Simulation summary

Compound	Space group	System	Method	Remark	Result	measured
B19 TiAu	Pmma, No. 51	-	HSE06	doubtful	incompressibility 143 GPa	-
RbZnP	P6_3/mmc, No. 194	-	rMS-RPBEl	-	heat of formation -0.37 eV per atom	-
MgP2	I4122	-	PBEsol	-	mean atomic volume 21.1 Å³/atom	-
TaMo4	I4/m, No. 87	-	r²SCAN	-	cell length a 7.114 angstrom; unit-cell parameter c 3.181 angstrom; density 11.65 g/cc; mean NN distance 2.743 angstrom; average distance d_avg from Ta to the 8 nearest atoms 2.776 angstrom	-
Hg2Ge2SeS	P21/m	2 + 2 superlattice	PBEsol	doubtful: the cells may differ in a second way, such as a distortion that only some of them made, so their differences needn't come from the stated change	average distance d_avg from Se to the 4 nearest atoms 2.691 angstrom	-
Sr2Ca2NiCo3	Pmm2, No. 25	superlattice with 1/1 periodicity	PBEsol	-	heat of formation 0.20 eV per atom	-
BaAu2AlGa	P2_1/m, No. 11	superlattice with 2/2 periodicity	OFR2	doubtful	real part of the complex refractive index at 589 nm 1.954	-
Na2NiCuAs2	P-6m2, No. 187	-	PBEsol	-	calculated bandgap energy 0.00 eV	-
Mn2Mo2Fe	P4/m, No. 83	superlattice with 1/1 periodicity	PBEsol	-	density 9.407 g/cc; mean NN distance 2.521 angstrom; cell length a 6.495 angstrom; unit-cell parameter c 2.993 angstrom; average distance d_avg from Mo to the 8 nearest atoms 2.548 angstrom; average distance d_avg from Mn to the 8 nearest atoms 2.534 angstrom	-
VFeNiPt	P4/mmm, No. 123	superlattice with 1/1 periodicity	rMS-RPBEl	doubtful: it includes the strain energy of another functional's geometry	heat of formation -0.34 eV per atom	-
Ti4MnCr	Cmme, No. 67	superlattice with 2/2 periodicity	PET-OMat-S (machine-learned potential)	-	mean atomic volume 14.9 Å³/atom	-
Ti3Mn3O	P31m, No. 157	superlattice with 1/1 periodicity	PBEsol+DMFT	-	calculated bandgap energy 0.00 eV	-
MoWCr2Ni2	Imm2, No. 44	superlattice with 1/1 periodicity	r²SCAN	-	electronic density of states near the Fermi level (within about 0.4 eV) 1.078 states/eV per atom	-
Ag6InSn	Cmme, No. 67	superlattice with 2/2 periodicity	PBEsol	-	heat of formation -0.05 eV per atom	-
Ti4V	I4/m, No. 87	-	r²SCAN	-	mean atomic volume 16.5 Å³/atom	-
reidite (ZrSiO4)	I41/a	-	PBEsol	-	heat of formation -3.21 eV per atom	ZrSiO4 (zircon, I41/amd): formation enthalpy = -2023.8 kJ/mol (298 K)
YSeS	Pmmm	1 + 1 superlattice	r2SCAN-L	-	strong-absorption edge at α = 10 × 10⁴ cm⁻¹ 2.997 eV; 589 nm reflectivity 25.83 %; real part of the complex refractive index at 589 nm 3.057; extinction coefficient κ (λ = 589 nm) 0.166; real part of the complex refractive index at 193 nm 1.915; extinction coefficient κ (λ = 193 nm) 1.970	-
NiPtO4	P-3m1, No. 164	superlattice with 1/1 periodicity	rVV10	-	heat of formation -0.65 eV per atom	-
Co4PdPtNi6	P3m1, No. 156	superlattice with 1/1 periodicity	PBEsol+SOC	-	net magnetization 0.95 Bohr magnetons per atom	-
SrCaTi2O6	P4/mmm	1 + 1 superlattice	SOGGA	-	median optical excitation energy 5.616 eV	-
MgSiN2	Cm	-	HSE06	-	calculated bandgap energy 3.77 eV	MgSiN2 (wurtzite-type superstructure, orthorhombic, Pna21): band gap = 5.6 eV (powder, X-ray absorption and emission spectroscopy)
GaSe	-	two-dimensional crystal	HSE06+D3	-	ionization potential 6.29 eV	-
TiGeO4	I4_1/amd, No. 141	-	G0W0+BSE	-	ground-state direct-exciton binding energy 0.493 eV; index of refraction at 589 nm (excitons included) 2.443	-
ordered Cu3Si0.5Ge0.5	P2_1/m, No. 11	superlattice with 2/2 periodicity	r²SCAN	-	heat of formation -0.02 eV per atom	-